VSi5C6 (space group #115) by AM05 -> near-Fermi-level density of states (DOS, window half-width ≈ 0.4 eV) 0.201 states/eV per atom
HfZrTaSe6, isolated sheet, -0.75% biaxial strain in its plane by PBEsol -> near-Fermi-level density of states (DOS, window half-width ≈ 0.2 eV) 0.326 states/eV per atom, strain energy per atom 1.217 meV/atom, average in-plane stress σ2D (+ tensile, − compressive) -0.712 N/m
SnSi9 (space group I-4) by GFN1-xTB (tight binding) (remark: without LO-TO splitting) -> highest Γ-point phonon frequency 459 1/cm
AgTlTe (space group #62), +1.6% biaxial strain in the (001) plane by HSE06@PBE -> calculated energy band gap 1.15 eV
YIr5 (space group P6/mmm) by LDA -> near-Fermi-level density of states (DOS, window half-width ≈ 0.2 eV) 1.280 states/eV per atom
HfTi3Si8 (space group #38), +2.25% shear strain between [100] and [010] by r2SCAN -> near-Fermi-level density of states (DOS, window half-width ≈ 0.4 eV) 0.260 states/eV per atom, strain energy per atom 3.233 meV/atom, shearing stress 3.108 GPa
GeSiCSn (space group #160) by PBEsol -> average volume per atom 18.4 Å³ per atom
AlAs (space group #186), on the lattice of AlP by PBEsol -> mean nearest-neighbour distance 2.368 angstrom, avg. NN distance at the As site (4 neighbors) 2.369 angstrom
CdZnGa4O8 (space group #216) by GFN1-xTB (tight binding) (remark: without LO-TO splitting) -> highest Γ-point phonon frequency 530 1/cm
AgZn2InSe4 (space group #121) by SevenNet-0 (machine-learned potential) -> G_Hill 14.05 GPa, Young's modulus (Voigt–Reuss–Hill average) 38.39 GPa, c11 59.97 GPa, c12 42.09 GPa, c13 41.93 GPa, c33 60.41 GPa
HfZrSe4 (space group #115) by PBE (remark: doubtful) -> wavenumber of the lowest-lying optical phonon at the Brillouin zone centre (negative if imaginary) -49.57 1/cm
Sn3GeO8 (space group P2), +2% uniaxial strain along [010] by MACE-MPA-0 (machine-learned potential) -> average volume per atom 11.7 Å³ per atom
AlN (space group F-43m) by r2SCAN -> ΔE relative to P63/mmc -95.60 meV/atom
NaCl-type SrTe, -2.4% biaxial strain in the (111) plane by GW (G0W0@PBE) -> calculated energy band gap 2.55 eV; vs experimental value: unstrained SrTe (Fm-3m): smallest direct gap 3.6 eV (optical spectroscopy)
TaNbAsP (space group #8), -0.75% uniaxial strain along [010] by PET-OMAD-S (machine-learned potential) -> strain energy per atom 0.510 meV/atom, uniaxial stress σ (positive in tension) -1.403 GPa
wurtzite MgS (space group #186) by PBEsol (remark: without LO-TO splitting) -> highest Γ-point phonon frequency 339 1/cm; vs experimental value: MgS (Fm-3m): highest zone-centre phonon 240 cm⁻¹ (infrared spectroscopy)
Si2N2O (space group #36), -4.5% biaxial strain in the (001) plane by PBEsol -> strain energy per atom 42.95 meV/atom, average in-plane stress (σxx + σyy)/2 (tensile > 0) -12.11 GPa
ZnGa2Se2Te2 (space group C2) by PBEsol -> hole eff. mass (directional harmonic avg.) 0.194 m_0
Ti3NbN4 (space group #166), +4.5% biaxial strain in the (0001) plane by PBEsol -> near-Fermi-level density of states (DOS, window half-width ≈ 0.4 eV) 0.456 states/eV per atom, strain energy per atom 58.92 meV/atom, average in-plane stress (σxx + σyy)/2 (tensile > 0) 20.68 GPa
C14 Laves phase NbFe2 (space group #194), -3% biaxial strain in the (0001) plane by PBEsol (remark: doubtful) -> calculated energy band gap 0.00 eV
HfZrS4 (space group P-3m1) by PBE+D3(BJ) -> electron effective mass 0.62 m_0
LaB6 (space group #221) by PBEsol -> near-Fermi-level density of states (DOS, window half-width ≈ 0.2 eV) 0.125 states/eV per atom
chalcostibite-type CuSbSe2, -1.2% biaxial strain in the (010) plane by PBE -> distance from Se to its farthest first-shell neighbor 2.766 angstrom, strain perpendicular to the (010) plane 0.834 %
Li2CuBi (space group #225) by RPBE -> wavenumber of the lowest-lying optical phonon at the Brillouin zone centre (negative if imaginary) 33.30 1/cm